## rubidium copper zirconium selenide RbCuZrSe$_{3}$ [Cmcm, No. 63]
r2SCAN+D3 results
lattice constant a: 3.886 Å
lattice constant b: 15.052 Å
lattice constant c: 10.175 Å
experiment: a = 3.895 Å (single crystal, 293 K, single-crystal X-ray diffraction, on the paper's own axes)

## rock-salt RbCl [Fm-3m, No. 225], after r2SCAN+rVV10 structural relaxation
G0W0 and the Bethe-Salpeter equation, for the lowest exciton, which may be dark or indirect results
calculated optical gap: 7.24 eV
experiment: band gap = 8.2 eV (rocksalt, 80 K, direct, Γ15(3/2)-Γ1 interband threshold, optical absorption)

## xenotime YPO4 [I41/amd]
vdW-DF2 results
volume: 12.6 Å³ per atom
experiment: volume = 11.87 Å³/atom (diffraction)

## potassium vanadium oxide KV$_{4}$O$_{10}$ [Cmcm, No. 63]
SCAN results
magnetic moment: 0.07 μB per atom

## Cr [Im-3m, No. 229]
optB86b-vdW results
spin moment of Cr: 0.80 μB
experiment: ordered moment = 0.4 μB (bcc, for Cr, approximate value)

## α-quartz-type GaAsO$_{4}$ [P3$_{1}$21, No. 152]
BLYP results
isotropic shear modulus: 22.6 GPa
isotropic Young's modulus: 55.3 GPa
isotropic Poisson's ratio: 0.225
elastic constant C11: 53.4 GPa
elastic constant C12: 18.1 GPa
elastic constant C13: 21.9 GPa
experiment: C11 = 59.3 GPa (by Brillouin spectroscopy, on a single crystal), C12 = 21.1 GPa (single crystal, Brillouin spectroscopy)

## Tb4GaSbS9 [Aea2]
r2SCANh results
volume: 22.1 Å³ per atom
experiment: volume = 21.94 Å³/atom (293 K, diffraction)

## K2Si4O9 [P63/m]
DFT (LDA) results
volume: 11.6 Å³ per atom
experiment: volume = 12.00 Å³/atom (diffraction)

## Ca-Mg compound CaMg$_{2}$ [P6$_{3}$/mmc, No. 194]
DFT-PBEsol results
volume: 27.6 Å³ per atom
experiment: volume = 28.74 Å³/atom (293 K, diffraction)

## B3 K1 O9 Zn4 [P2/c], on the r2SCAN structure
G₀W₀@HSE06 results
calculated band gap: 6.37 eV

## Ba$_{3}$Gd$_{2}$P$_{4}$S$_{16}$ [Pbcn, No. 60]
optB88-vdW results
remark: in its own antiferromagnetic order
magnetic moment: 0.00 μB per atom

## rock-salt AgF [Fm-3m, No. 225]
rVV10 results
volume: 15.4 Å³ per atom
experiment: volume = 14.89 Å³/atom (diffraction)